{"compound": "intermetallic CoAl3", "space_group": "P4/mmm, #123", "method": "PET-OMat-S (machine-learned potential)", "single-crystal elastic constant C11 [GPa]": 95.20, "single-crystal elastic constant C12 [GPa]": 130.6, "single-crystal elastic constant C13 [GPa]": 108.4, "single-crystal elastic constant C33 [GPa]": 168.4, "single-crystal elastic constant C44 [GPa]": 70.93}
{"compound": "CdSn4S2Te3", "space_group": "I4mm, #107", "system": "at 1 gigapascals", "method": "HSE06", "calculated energy gap [eV]": 0.00}
{"compound": "magnesium zinc oxide MgZnO2", "space_group": "P3m1, #156", "system": "under biaxial strain of +3% in the (0001) plane, other dimensions fixed", "method": "PBEsol", "total (electronic + ionic) dielectric constant": 8.7}
{"compound": "lanthanum indate", "space_group": "P3m1, #156", "measured": "LaInO3 (Pnma): volume 13.97 Å³/atom (295 K, diffraction)", "method": "SevenNet-0 (machine-learned potential)", "V/N [Å³ per atom]": 15.2}
{"compound": "Sc2Sb2SeTe5", "space_group": "Pm, #6", "method": "PET-MAD-S 1.6 (machine-learned potential)", "lowest zone-centre optic mode frequency (negative when imaginary) [cm-1]": 43.29}
{"compound": "SnGeSi6", "space_group": "P-42m, #111", "system": "+1.5% uniaxial strain parallel to [110]", "method": "GW (G₀W₀@PBE)", "calculated energy gap [eV]": 0.55}
{"compound": "alpha-LiH2N", "system": "+2.25% shear, axes [001] and [110]", "method": "PBEsol", "remark": "doubtful", "mh* (harmonic average over directions) [mₑ]": 4.073}
{"compound": "Ca2ZnO3", "space_group": "Immm", "system": "+2.4% biaxial strain in the (001) plane", "method": "PET-OMat-S (machine-learned potential)", "strain energy [meV/atom]": 10.60, "average in-plane stress (tensile positive) [GPa]": 5.382}
{"compound": "Sn2GeSi4", "space_group": "R3m, #160", "system": "under biaxial strain of +1% in the (0001) plane, other dimensions fixed", "method": "PBE", "calculated energy gap [eV]": 0.00}
{"compound": "indium gallium aluminum nitride In4Ga3AlN8", "space_group": "Pm, #6", "method": "PBE0@PBE", "calculated energy gap [eV]": 2.04}
{"compound": "magnesium cadmium zinc selenide MgCd3Zn3Se7", "space_group": "R3m, #160", "method": "PBEsol", "lattice parameter a [Å]": 4.142, "c lattice constant [Å]": 71.68, "density ρ [g/cm3]": 5.194, "avg. NN distance rNN [Å]": 2.503, "smallest first-neighbour distance of cadmium [Å]": 2.599, "longest Cd–X distance (X = first-shell neighbor) [Å]": 2.627}
{"compound": "Mg5ZnO6", "space_group": "P2/m", "system": "-1.2% uniaxial strain along [001]", "method": "PBE", "remark": "without LO-TO splitting", "highest phonon wavenumber at q = 0 (without LO–TO splitting) [cm-1]": 619}
{"compound": "lithium niobium oxide Li7NbO6", "space_group": "R3, #146", "system": "under biaxial strain of +3% in the (10-10) plane, other dimensions fixed", "method": "PBEsol", "remark": "doubtful", "average electron effective mass [mₑ]": 2.48}
{"compound": "Mg3SSeTe", "space_group": "P3m1, #156", "method": "HSE06@PBE", "calculated Eg^dir [eV]": 2.169}
{"compound": "potassium magnesium fluoride", "space_group": "Pm-3m, #221", "system": "lattice fixed to that of KMnF3", "method": "HSE06", "calculated energy gap [eV]": 8.24}
{"compound": "potassium sodium silver antimonide KNa4AgSb2", "space_group": "R-3m, #166", "method": "PBEsol", "mh* (harmonic average over directions) [mₑ]": 0.367}